Al4Se3S3 in Cm by r2SCAN+D3(BJ) => density 3.464 g/cm3, average nearest-neighbor distance 2.319 Å, cell length a 19.30 Å, b-axis length 3.655 Å, unit-cell edge length c 6.305 Å, conventional-cell β 108.1 °
BaMgTe2 in Pnma by r2SCAN meta-GGA => density 4.671 g/cm3, average nearest-neighbor distance 2.973 Å, cell length a 8.256 Å, b-axis length 4.615 Å, unit-cell edge length c 15.56 Å, mean distance between the tellurium site and the 2 closest atoms 2.791 Å
Cd5Cu in P4/mmm by r2SCAN meta-GGA => density 8.820 g/cm3, average nearest-neighbor distance 2.921 Å, cell length a 3.093 Å, unit-cell edge length c 12.31 Å, mean distance between the cadmium site and the 12 closest atoms 3.069 Å
BaCu2Se2 in I41/amd by r2SCAN meta-GGA => density 5.010 g/cm3, average nearest-neighbor distance 2.465 Å, cell length a 6.598 Å, unit-cell edge length c 12.86 Å, mean distance between the selenium site and the 2 closest atoms 2.263 Å
Zn3In3AsP2Te3 in Cm by HSE06 hybrid DFT => density 5.287 g/cm3, average nearest-neighbor distance 2.499 Å, cell length a 7.403 Å, b-axis length 12.82 Å, unit-cell edge length c 7.437 Å, conventional-cell β 109.4 °
InB5P6 in R3 by HSE06 hybrid DFT => density 3.640 g/cm3, average nearest-neighbor distance 2.013 Å, cell length a 5.808 Å, unit-cell edge length c 16.61 Å, mean distance between the boron site and the 4 closest atoms 2.011 Å
Sc2InSb in R-3m by r2SCAN meta-GGA => density 5.284 g/cm3, average nearest-neighbor distance 2.923 Å, cell length a 3.915 Å, unit-cell edge length c 23.18 Å, mean distance between the indium site and the 6 closest atoms 3.083 Å
La2Ag4Zn3In in Amm2 by DFT (PBEsol) => density 8.002 g/cm3, average nearest-neighbor distance 2.681 Å, cell length a 6.534 Å, b-axis length 6.788 Å, unit-cell edge length c 9.548 Å, average distance d_avg from Zn to the 5 nearest atoms 2.553 Å
LaSeCl in Pnma by r2SCAN meta-GGA => density 5.507 g/cm3, average nearest-neighbor distance 2.990 Å, cell length a 7.645 Å, b-axis length 4.370 Å, unit-cell edge length c 9.145 Å, mean distance between the selenium site and the 13 closest atoms 3.467 Å; vs lab value: a = 7.606, b = 4.335, c = 9.101 Å (on the paper's own axes)
CdZn5SSe5 in Pm by r2SCAN meta-GGA => density 5.189 g/cm3, average nearest-neighbor distance 2.432 Å, cell length a 6.991 Å, b-axis length 4.016 Å, unit-cell edge length c 9.872 Å, conventional-cell β 90.05 °
Au8Al in I4/mmm by r2SCAN meta-GGA => density 17.19 g/cm3, average nearest-neighbor distance 2.831 Å, cell length a 8.681 Å, unit-cell edge length c 4.108 Å, mean distance between the gold site and the 12 closest atoms 2.903 Å
SrLaAg2Ga2 in P-3m1 by r2SCAN meta-GGA => density 6.400 g/cm3, average nearest-neighbor distance 2.916 Å, cell length a 4.685 Å, unit-cell edge length c 7.940 Å, mean distance between the gallium site and the 3 closest atoms 2.706 Å
NbNi5 in P-62m by r2SCAN meta-GGA => density 9.288 g/cm3, average nearest-neighbor distance 2.486 Å, cell length a 4.434 Å, unit-cell edge length c 4.058 Å, mean distance between the niobium site and the 12 closest atoms 2.570 Å
Li2ZnF4 in I4/mmm by r2SCAN meta-GGA => density 3.123 g/cm3, average nearest-neighbor distance 1.842 Å, cell length a 3.991 Å, unit-cell edge length c 10.36 Å, mean distance between the lithium site and the 9 closest atoms 2.571 Å
Ta2AgPt5 in P4/mmm by r2SCAN meta-GGA => density 19.09 g/cm3, average nearest-neighbor distance 2.807 Å, cell length a 3.976 Å, unit-cell edge length c 7.953 Å, mean distance between the platinum site and the 12 closest atoms 2.812 Å
RuPt2Zn in I-4m2 by r2SCAN meta-GGA => density 16.09 g/cm3, average nearest-neighbor distance 2.712 Å, cell length a 3.908 Å, unit-cell edge length c 7.522 Å, mean distance between the ruthenium site and the 12 closest atoms 2.729 Å